Simulation summary

Crystal & Space group & Theory & V/N [A^3/atom] & expt. \\
\hline
tetragonal BaHg$_{2}$As$_{2}$ & #139 & r2SCAN & 26.7 & - \\
K2HgSnTe4 & I-42m & HSE06 & 35.5 & - \\
Be₂OsC₆N₆ & Immm, no. 71 & r2SCAN & 18.8 & - \\
rhombohedral SrGa$_{2}$As$_{2}$O$_{7}$ & #155 & r2SCAN & 16.2 & - \\
orthorhombic Ba$_{2}$(NO$_{2}$)(OH)$_{3}$ & #38 & HSE06+D3 & 13.8 & - \\
rhombohedral Ca$_{2}$Rh$_{3}$Bi & #166 & r2SCAN & 19.8 & - \\
Hg4TaCl6 & Cmcm & r²SCAN+rVV10 & 26.3 & - \\
Li10Hf2MoN8 & P21 & r2SCAN & 9.9 & - \\
orthorhombic GaAlSe$_{3}$ & #36 & HSE06+D3 & 21.8 & - \\
cubic Li$_{2}$AcGa & #225 & r²SCAN+rVV10 & 22.2 & - \\
rhombohedral MnBr$_{3}$ & #167 & r²SCAN+U+rVV10 & 26.1 & - \\
N3Br & Pmc21 & r²SCAN+D4 & 25.3 & - \\
tetragonal K$_{2}$PdCl$_{4}$ & #123 & r2SCAN & 29.2 & volume = 28.77 Å³/atom (diffraction) \\
LiSn2 & P4/mmm & PBEsol & 22.4 & - \\
MoO3·H2O & Cm & r²SCAN+rVV10 & 10.7 & - \\
hexagonal Ni$_{3}$ZnGaSi & #187 & r2SCAN & 13.3 & - \\
tetragonal RaIF & #129 & r2SCAN & 31.4 & - \\
tetragonal Lu$_{2}$ZrSb$_{2}$ & #129 & PBEsol & 25.1 & - \\
PtS & P42/m & r²SCAN+D4 & 17.1 & PtS (P42/mmc): volume = 18.36 Å³/atom (diffraction) \\
CsBeI3 & Immm & r²SCAN+rVV10 & 39.8 & - \\
In2HSe3I & Cm & r²SCAN+rVV10 & 28.6 & - \\
InTeCl & Pmmn & PBE & 33.9 & - \\
tetragonal BaAuPb$_{3}$ & #107 & r2SCAN & 31.8 & - \\
NaPF6 & P6322 & PBEsol & 16.3 & NaPF6 (Fm-3m): volume = 13.79 Å³/atom (diffraction) \\